* BaPdZn2 (space group R-3m), +1.2% biaxial strain in the (0001) plane: HSE06 (remark: without LO-TO splitting) maximum zone-center phonon frequency (no LO-TO splitting) 154 1/cm
* Sc4PdNi2Cu (space group R-3m), -0.5% biaxial strain in the (10-10) plane: HSE06 theoretical E_gap 0.0 eV
* PtAu5 (space group Cmmm), -3.6% biaxial strain in the (100) plane, other dimensions held: PBEsol (remark: without LO-TO splitting) maximum zone-center phonon frequency (no LO-TO splitting) 198 1/cm
* NiAs-type MgTe (space group P63/mmc): GW (G₀W₀@HSE06) theoretical minimum direct band gap 3.281 eV [observed: MgTe (F-43m): band gap = 3.67 eV (2 K)]